Computed values

## AsCo4Ni4P3 (space group I4mm), at a pressure of 5 GPa
PBEsol results
remark: without LO-TO splitting
ω_max(Γ): 490 cm^-1

## Cu2MgSc3 (space group P4/mmm)
PET-MAD-S 1.6 (machine-learned potential) results
remark: without LO-TO splitting
ω_max(Γ): 252 cm^-1

## AsGa4Sb3 (space group Pmm2), lattice parameters set to In4AsSb3 values
PET-OMat-S (machine-learned potential) results
remark: without LO-TO splitting
ω_max(Γ): 173 cm^-1

## MgO6Sn2Zn (space group R3)
PBEsol results
remark: without LO-TO splitting
ω_max(Γ): 610 cm^-1

## YScCu2Te4 (space group P2/m)
optB88-vdW results
remark: without LO-TO splitting
ω_max(Γ): 209 cm^-1

## Br2Li4O (space group I4/mmm)
r2SCAN results
remark: without LO-TO splitting
ω_max(Γ): 524 cm^-1

## Li3Se2TaTe2 (space group Cmm2)
HISS results
remark: without LO-TO splitting
ω_max(Γ): 382 cm^-1

## MoW3 (space group Immm), biaxially strained by -2% in the (010) plane
EAM (force field) results
remark: without LO-TO splitting
ω_max(Γ): 279 cm^-1

## NiSi (space group Pmmn), [001]–[010] shear strain: +2.25%
PBEsol results
remark: without LO-TO splitting
ω_max(Γ): 418 cm^-1
experiment: NiSi (Pnma): highest zone-centre phonon 398 cm⁻¹ (film, Raman scattering at room temperature)

## Ni2Ge (space group P63/mmc), +1% biaxial strain in the (0001) plane
LDA results
remark: without LO-TO splitting
ω_max(Γ): 290 cm^-1

## KCa2InBr6 (space group R3)
r2SCAN results
remark: without LO-TO splitting
ω_max(Γ): 200 cm^-1

## AlAs4In3 (space group I-42m)
PET-OMAD-S (machine-learned potential) results
remark: without LO-TO splitting
ω_max(Γ): 330 cm^-1

## Al2N3Sc (space group P-6m2)
r2SCAN results
remark: without LO-TO splitting
ω_max(Γ): 801 cm^-1

## BaInSr2 (space group P4mm)
AM05 results
remark: doubtful: it relaxed to a cell whose proportions differ from the given one's by over 8%; without LO-TO splitting
ω_max(Γ): 107 cm^-1

## MoS4Zr (space group Pmmn), +3.6% strain along [100], no Poisson relaxation
r2SCAN+D3(BJ) results
remark: without LO-TO splitting
ω_max(Γ): 382 cm^-1

## Co2Mg6Ni3Rh (space group Immm)
r2SCAN results
remark: without LO-TO splitting
ω_max(Γ): 347 cm^-1

## As2Ga6InP5 (space group R3m), under uniaxial strain of -1.5% in the [11-20] direction
r2SCAN results
remark: without LO-TO splitting
ω_max(Γ): 384 cm^-1

## AlFLi2O2 (space group P-3m1)
PET-OMAD-S (machine-learned potential) results
remark: without LO-TO splitting
ω_max(Γ): 747 cm^-1

## OY4 (space group Pm-3m)
PBEsol results
remark: without LO-TO splitting
ω_max(Γ): 276 cm^-1

## AgInO5Zn3 (space group P1)
MACE-MPA-0 (machine-learned potential) results
remark: without LO-TO splitting
ω_max(Γ): 539 cm^-1

## fergusonite LaNbO4, biaxially strained by +1.2% in the (001) plane
PBEsol results
remark: without LO-TO splitting
ω_max(Γ): 784 cm^-1
experiment: unstrained LaNbO4 (monoclinic fergusonite, C2/c): highest zone-centre phonon 803.4 cm⁻¹ (powder, 300 K, Raman spectroscopy)

## AlIn4N5 (space group R3m)
r2SCAN results
remark: without LO-TO splitting
ω_max(Γ): 761 cm^-1

## In4NAs3 (space group P3m1), at 1.5 GPa
MACE-MPA-0 (machine-learned potential) results
remark: without LO-TO splitting
ω_max(Γ): 510 cm^-1

## CaCdO2 (space group Pnma)
LDA results
remark: without LO-TO splitting
ω_max(Γ): 617 cm^-1